Sn<sub>2</sub>ZrTiO<sub>6</sub> (tin zirconium titanium oxide) (P4/mmm) by SevenNet-0 (machine-learned potential) (remark: without LO-TO splitting) -> highest phonon wavenumber at q = 0 (without LO–TO splitting) 733 cm⁻¹
TmAg2In (Fm-3m) by PW91 -> magnetic moment 0.3 Bohr magnetons per atom
Cd5 S4 Se1 (R3m) by DFT-LDA -> formation energy from the elements -0.7 eV/atom
Cu4CdZnSn2S8 (P-42m) by HSE -> theoretical energy gap 1.1 eV
SnSi2Ge3 (P3m1), +1% biaxial strain in the (0001) plane by GGA-PBEsol -> electronic DOS in a window of about ±0.2 eV centered on the Fermi energy 0.049 states/eV per atom, total energy per atom referenced to zero strain 2.135 meV/atom, direction-averaged in-plane stress σ<sub>ip</sub> (positive for tension) 1.475 GPa
intermetallic CuIn<sub>2</sub> (Amm2), under 1 GPa by GGA-PBE -> volume 23 Å³/atom
HfZrO<sub>4</sub> (hafnium zirconium oxide) (Pc), ε<sub>biax</sub> = -0.8% in the (001) plane by r²SCAN -> longest center-to-vertex distance in the O coordination polyhedron 2.247 Å, (001) out-of-plane strain 0.538 %
PdSe (palladium selenide) (P4<sub>2</sub>/m), uniaxially strained by -2% along [100] by MACE-MPA-0 (machine-learned potential) -> volume 21 Å³/atom; vs measured: unstrained PdSe (P42/mbc): volume 19.50 Å³/atom (153 K, diffraction)